Simulation summary

MACE-MPA-0 (machine-learned potential) predicts that Ru2PtNi (P2/m) has a formation energy of 0.11 eV/atom.
MACE-MPA-0 (machine-learned potential) predicts that NiFe9 (#187) has a formation energy of 0.12 eV/atom.
GGA-PBEsol gives YbTiWO6 (#99) a formation energy of -2.79 eV/atom.
TPSS predicts that Nb3AsP2 (#8) (Cm ordering, 50% unlike pairs) (remark: doubtful: it includes the strain energy of another functional's geometry) has a formation energy of -0.93 eV/atom.
PBE+D3(BJ) gives Cs5NaSe3 (#189) (remark: doubtful: it includes the strain energy of another functional's geometry) a formation energy of -0.98 eV/atom.
MACE-MPA-0+D3(BJ) (machine-learned potential) predicts that GaAl2As2Sb (#44) has a formation energy of -0.28 eV/atom.
PET-OMat-S (machine-learned potential) predicts that Ni4GeSi3 (#146) has a formation energy of -0.32 eV/atom.
MACE-MPA-0 (machine-learned potential) predicts that aluminum antimonate (#152) has a formation energy of -2.05 eV/atom.
GGA-PBEsol predicts that LiAgCO3 (Cc) has a formation energy of -1.34 eV/atom.
MACE-MPA-0+D3(BJ) (machine-learned potential) predicts that Cu2InAlO4 (#10) has a formation energy of -1.69 eV/atom.
r²SCAN gives GaAlPSb (#160) (remark: doubtful: it includes the strain energy of another functional's geometry) a formation energy of -0.39 eV/atom.
r2SCAN+D3(BJ) predicts that InAlPAs (#156) (remark: doubtful: it includes the strain energy of another functional's geometry) has a formation energy of -0.49 eV/atom.
GGA-PBE predicts that TaSiGe2 (P-4m2) (remark: doubtful: the cell's symmetry or starting geometry may have kept it from a lower structure) has a formation energy of 0.68 eV/atom.
GGA-PBEsol predicts that GaScO3 (C2/m) has a formation energy of -2.84 eV/atom.
GGA-PBE gives PbZnSeTe (#156) a formation energy of -0.41 eV/atom.
revTPSS gives hafnium silicate (#65) (remark: doubtful: it includes the strain energy of another functional's geometry) a formation energy of -2.96 eV/atom. Measurements on HfSiO4 (I41/amd) find a formation enthalpy of -2050 kJ/mol (powder, 298 K, drop solution calorimetry).